Computed values

At the GGA-PBEsol level, Mg₃NbN₃ (Cmcm) shows a mean atomic volume of 12.9 Å^3/atom.
At the GGA-PBEsol level, PdPt₄Ni₃ (I4/mmm) shows a mean atomic volume of 13.4 Å^3/atom.
At the GGA-PBEsol level, Os₄FeGa₅ (P4/mmm) (+0.8% biaxial strain in the (110) plane) shows a mean atomic volume of 13.5 Å^3/atom.
At the PET-MAD-S 1.6 (machine-learned potential) level, CsRbCu2F6 (I422) (at 4 GPa) shows a mean atomic volume of 14.0 Å^3/atom.
At the r²SCAN level, Ga₃Al₅As₈ (Cm) (+0.75% uniaxial strain along [001]) shows a mean atomic volume of 22.9 Å^3/atom.
According to SevenNet-l3i5 (machine-learned potential), CoPtSi (P6₃/mmc) has a mean atomic volume of 12.6 Å^3/atom.
According to r²SCAN, Si4Ge3Sn (Cmm2) has a mean atomic volume of 22.7 Å^3/atom.
According to vdW-DF3-opt2, La₂Ru₃CoPb₄ (P4̄m2) has a mean atomic volume of 23.1 Å^3/atom.
At the HSE03 level, Y₄CNS₂ (P2/m) (+0.8% biaxial strain in the (001) plane) shows a mean atomic volume of 18.4 Å^3/atom.
According to r²SCAN, Mn2Fe3Co3 (R-3m) (remark: doubtful) has a mean atomic volume of 12.1 Å^3/atom.
According to rev-vdW-DF2, GeSi6C3 (R3m) (at 1.5 GPa) has a mean atomic volume of 13.9 Å^3/atom.
At the HSE level, CsRbK₂Pt₂Te₄ (C2) (+0.5% biaxial strain in the (010) plane) shows a mean atomic volume of 35.6 Å^3/atom.
According to r²SCAN, Cu₅SnSi (P4/mmm) (-2% uniaxial strain along [110]) has a mean atomic volume of 13.8 Å^3/atom.
According to r²SCAN, TaNb4Ru5 (P2/m) (+1.6% uniaxial strain along [001]) has a mean atomic volume of 15.9 Å^3/atom.
At the HISS level, Pb3Sn2Se2Te3 (C2/m) shows a mean atomic volume of 31.2 Å^3/atom.
According to r²SCAN, ZrNb2MoSi4 (R-3m) has a mean atomic volume of 17.2 Å^3/atom.
At the GGA-PBEsol level, CsRbO2 (C2/c) shows a mean atomic volume of 23.5 Å^3/atom.
According to r2SCAN+D3(BJ)-ATM, C₂H₂N₂O (Pnma) (at 3 GPa) has a mean atomic volume of 9.4 Å^3/atom.
At the r²SCAN level, Cd₃Hg₂Zn₃S₈ (P3m1) (-1.5% uniaxial strain along [0001]) shows a mean atomic volume of 23.2 Å^3/atom.
At the rev-vdW-DF2 level, Ru₂O₂BrCl₃ (C2) shows a mean atomic volume of 18.9 Å^3/atom.
According to r²SCAN, copper zinc germanium sulfide (Ama2) has a mean atomic volume of 18.9 Å^3/atom.
According to SevenNet-0 (machine-learned potential), YCu₂Ga₂ (P4/nmm) has a mean atomic volume of 17.2 Å^3/atom.
At the MACE-MPA-0+D3(BJ) (machine-learned potential) level, Bi₂RuTiO₆ (R3̄m) (at 6 GPa) (remark: doubtful: it relaxed to a cell whose proportions differ from the given one's by over 8%) shows a mean atomic volume of 12.3 Å^3/atom.
According to GGA-PBEsol, A15 niobium-germanium (-1.5% biaxial strain in the (111) plane) has a mean atomic volume of 16.4 Å^3/atom. As measured, unstrained Nb3Ge (Pm-3n) has a volume of 17.25 Å³/atom (diffraction).